Simulation summary

[DFT-r2SCAN] cubic Mo₃Co (Pm3̄n, #223): V/N = 15 Å^3/atom
[DFT-HSE06] tetragonal MoCo₂Cu (I4/mmm, #139): V/N = 11 Å^3/atom
[MEAM (force field)] orthorhombic MnFe₂ (Fmmm, #69): V/N = 12 Å^3/atom
[PET-OMat-S (machine-learned potential)] orthorhombic EuMg₂Ge₂ (Fmmm, #69): V/N = 23 Å^3/atom
[DFT-r2SCAN] monoclinic Cs₂NaLiGe₂F₁₂ (C2, #5): V/N = 18 Å^3/atom
[PET-OMAD-S+D3(BJ) (machine-learned potential)] hexagonal Na₃Ba₃Sb₂Bi (P6̄2m, #189): V/N = 33 Å^3/atom
[DFT-PBEsol] monoclinic KInGe₂O₆ (C2/c, #15): V/N = 13 Å^3/atom
[BEEF-vdW] NbTa4Mo4 (Imm2): V/N = 17 Å^3/atom
[rVV10] orthorhombic MgTeMoO₆ (P2₁2₁2, #18): V/N = 13 Å^3/atom [experimental value: volume 13.12 Å³/atom (296 K, diffraction)]
[optPBE-vdW] WCoPt2 (Cmcm): V/N = 15 Å^3/atom
[DFT-r2SCAN] HfFeAuSi2 (I-4m2): V/N = 15 Å^3/atom
[PET-OMat-S (machine-learned potential)] orthorhombic ScNiGa₂ (Cmcm, #63): V/N = 16 Å^3/atom [experimental value: volume 15.59 Å³/atom (diffraction)]
[PET-OMAD-S (machine-learned potential)] Ti2NbMo5 (I4/mmm): V/N = 16 Å^3/atom
[DFT-r2SCAN] rhombohedral Ni₂Se₃ (R3̄c, #167): V/N = 17 Å^3/atom
[PET-OMat-S (machine-learned potential)] tetragonal Mg₅Ag₄Zn (P4/mmm, #123): V/N = 18 Å^3/atom
[PET-OMAD-S (machine-learned potential)] tetragonal MgGeN₂ (magnesium germanium nitride) (I4̄2d, #122): V/N = 12 Å^3/atom